Calculated properties

GdCmO3 in P-3m1 by r2SCAN → volume 14.6 Å³/atom
MnAgZn in Pnma by r2SCAN → volume 15.6 Å³/atom
Li$_5$Fe$_3$N$_4$ in Cmmm by r2SCAN → largest atomic moment 2.94 μB, magnetisation 0.00 T, lead of parallel spins over the best other order -507 meV per magnetic atom
NiP$_2$O$_5$F$_2$ in C2 by r²SCAN+U → energy of formation -2.30 eV/atom
LaHfF$_7$ in P2$_1$/m by r2SCAN → density 6.39 g/cm³, energy above competing phases 11 meV/atom, cohesive energy 6.08 eV/atom
dibarium ferrite in I4/mmm by r²SCAN+U → net moment 0.00 μB/atom
SrBeAsF in P4/nmm by r2SCAN → volume 17.3 Å³/atom
α-Al$_4$SiC$_4$, compare: mixture by LDA → volume in LDA 10.96 Å³ per atom, formation energy in LDA -0.125 eV per atom; vs measured: volume 11.20 Å³/atom (298 K, diffraction)
Na$_2$TiTeO$_6$ in R3 by r2SCAN → density 4.26 g/cm³, energy above competing phases -41 meV/atom, cohesive energy 4.74 eV/atom
TlBiSI$_2$ in P2$_1$/m by rev-vdW-DF2 → net moment 0.00 μB/atom
cadmium pyroborate in P$\bar{1}$ by r²SCAN+rVV10 → shear modulus 32 GPa, Young's modulus 88 GPa
Na$_2$SbAsSe$_4$ in Pc by r2SCAN → volume 27.6 Å³/atom